First-principles data

Co3Cu3Sn2 (space group Pmm2), +1.2% [100] uniaxial strain by GGA-PBE -> computed band gap 0.00 eV
Ga4P2AsSb (space group Cm) by LDA (remark: doubtful: so small a gap may close between the k-points) -> computed band gap 0.04 eV
tetragonal Mn2Sb by vdW-DF-cx (remark: not the ground state) -> computed band gap 0.00 eV
Ge2Sb2Te5 (space group Cm), +1.2% [010] uniaxial strain by HSEsol -> computed band gap 0.00 eV [lab value: unstrained Ge2Sb2Te5 (alloy, P-3m1): optical gap 0.5 eV (optical absorption edge)]
Hf2Ti2C3N (space group R3m), at 12 GPa by GGA-PBEsol -> computed band gap 0.00 eV
3C-SiC, +1% equibiaxial strain in (001) by GW (G₀W₀@LDA) -> computed band gap 2.08 eV [lab value: unstrained SiC (β, sphalerite, F-43m): band gap 2.3 eV (298 K)]
Sb2S3 (space group R-3m), -2.4% equibiaxial strain in (0001) by HSE -> computed band gap 0.61 eV [lab value: unstrained Sb2S3 (orthorhombic stibnite, Pnma): band gap 1.7 eV (single crystal, optical absorption)]
Al2Ga6Te3Se3S2 (space group Pm) by HSE06@PBE -> computed band gap 1.57 eV
CaZn3O4 (space group Pm) by LAK -> computed band gap 1.88 eV
Cs2TeI6 (space group Fm-3m) by HSE06@PBE -> computed band gap 1.95 eV [lab value: optical gap 1.59 eV (approximate, UV-visible diffuse reflectance)]
SnGe2N4 (space group Pm), -1.5% uniaxial strain along [100] by GGA-PBE -> computed band gap 0.90 eV
Mg2TiGeO6 (space group R3), -0.8% [0001] uniaxial strain by GGA-PBEsol -> computed band gap 3.26 eV
ZrMoN2 (space group P-6m2), -2% equibiaxial strain in (10-10) by r²SCAN+rVV10 -> computed band gap 0.00 eV
WTaS2Se2 (space group P3m1) by GGA-PBEsol -> computed band gap 0.00 eV
Sn3CdO4 (space group P3m1) by rev-vdW-DF2 -> computed band gap 0.79 eV
RuFeTe4 (space group P2/m) by TASK -> computed band gap 0.42 eV